LaPdMnGe2 in I-4m2, #119, at 5 GPa; r2SCAN meta-GGA; lowest optical phonon at the zone centre (negative if imaginary) 81.74 cm⁻¹
ZnCdTi4O10 in Amm2, #38; GFN1-xTB (tight binding); highest zone-centre vibration of the computed cell 839.6 cm⁻¹
Lu4NO3 in Pm-3m; r2SCAN meta-GGA; density 12.33 g/cm³; mean distance to the nearest neighbour 2.341 Å; lattice constant a 4.682 Å; mean distance from the Lu site to its 6 nearest neighbours 2.341 Å
palladium (Pd), +2.4% uniaxial strain along [110]; LDA (VWN); density of states within about 0.2 eV of the Fermi level 2.245 states/eV per atom; mean Fermi velocity 2.917 10⁵ m/s; Drude plasma energy (mean over directions) 7.321 eV; resistivity times mean free path, ρλ (mean over directions) 4.092 10⁻¹⁶ Ω m²; vs observed: unstrained Pd (Fm-3m): plasma energy 5.46 eV (Drude fit by eye to infrared optical constants)
gamma-elemental nitrogen; HSE06+D3 (remark: doubtful: two programs disagree under rev-vdW-DF2); computed band gap 9.08 eV; vs observed: N2 (Pa-3): optical gap 8.5 eV (film, 6 K, VUV absorption)
Sr2AsCl in R-3m, #166; r2SCAN meta-GGA; lattice constant a 4.513 Å; lattice constant c 21.29 Å; density 3.789 g/cm³; mean distance to the nearest neighbour 3.104 Å; mean distance from Cl to its 6 nearest neighbours 3.261 Å
LiScAlBiO6 in R3, #146; MACE-MPA-0+D3(BJ) (machine-learned potential); formation energy -2.41 eV/atom
Ti8Hg in I4/mmm, #139; r2SCAN meta-GGA; formation energy -0.02 eV/atom